First-principles data

crystal  symmetry  case  functional  remark  ω<sub>max</sub>(Γ) [1/cm]  measured
MgSc<sub>2</sub>Sn  P4/mmm  -  DFT (PBEsol)  without LO-TO splitting  276  -
InAsS  P2<sub>1</sub>/m  +2.4% uniaxial strain along [100], other dimensions held  DFT (r2SCAN)  without LO-TO splitting  292  -
CaPb2F6  Immm  on the lattice of SrPb2F6  DFT (PBEsol)  without LO-TO splitting  309  -
HfSi<sub>2</sub>GeO<sub>8</sub>  Cmm2  -  DFT (PBEsol)  without LO-TO splitting  882  -
Rb2H2Te  C2/c  -  r2SCAN+D3(BJ)-ATM  without LO-TO splitting  4278  -
LaRu2Zn3  P6/mmm  -  SevenNet-l3i5 (machine-learned potential)  without LO-TO splitting  250  -
Pb2ZrHfO6  R3m  -  hybrid DFT (HSE06)  without LO-TO splitting  809  -
Ga4N2AsSb  Pmm2  -  hybrid DFT (HSE06)  without LO-TO splitting  652  -
MgZn<sub>4</sub>O<sub>5</sub>  I4/mmm  -0.75% biaxial strain in the (100) plane  DFT (PBEsol)  without LO-TO splitting  561  -
SrMg2InSn  I4mm  +1.8% shear strain between [110] and [001]  hybrid DFT (HSE06)  without LO-TO splitting  233  -
1T-TiS2  P-3m1  +1% uniaxial strain along [11-20]  r2SCAN+D3(BJ)  without LO-TO splitting  376  -
MgLuYAl  F-43m  -  DFT (LDA)  without LO-TO splitting  248  -
Sn<sub>3</sub>S<sub>2</sub>Se<sub>4</sub>  P-3m1  +3% biaxial strain in the (0001) plane  HSE06+D3  without LO-TO splitting  314  -
SrLaN<sub>4</sub>  C2  -  PET-OMAD-S (machine-learned potential)  without LO-TO splitting  1484  -
Cd<sub>4</sub>SSe<sub>2</sub>Te  P-4m2  -  GAM  without LO-TO splitting  225  -
Zr<sub>5</sub>Al<sub>2</sub>  C2/m  at 6 GPa  EAM (force field)  without LO-TO splitting  239  -
Mo<sub>4</sub>S<sub>7</sub>Te  R3m  -  GFN1-xTB (tight binding)  without LO-TO splitting  366  -
Y<sub>2</sub>ScInN<sub>4</sub>  P4/mmm  -1.5% biaxial strain in the (001) plane  DFT (r2SCAN)  without LO-TO splitting  498  -
BaSr2CaSe4  P2/m  -3% uniaxial strain along [100]  DFT (r2SCAN)  without LO-TO splitting  189  -
RbCdInBr6  P312  -  r2SCAN+D3(BJ)-ATM  without LO-TO splitting  188  -
WC-type molybdenum monophosphide  -  +3% biaxial strain in the (11-20) plane, other dimensions held  PET-OMat-S (machine-learned potential)  without LO-TO splitting  367  unstrained MoP (P-6m2): highest zone-centre phonon = 409 cm⁻¹ (single crystal, Raman at room temperature)
V2AlC  R3m  -  DFT (PBEsol)  without LO-TO splitting  726  -
Ag<sub>2</sub>VPO<sub>6</sub>  C2/m  at 2 GPa  DFT (PBEsol)  without LO-TO splitting  1038  -
MgHfAg<sub>4</sub>  Cmmm  at 1.5 GPa  DFT (r2SCAN)  without LO-TO splitting  237  -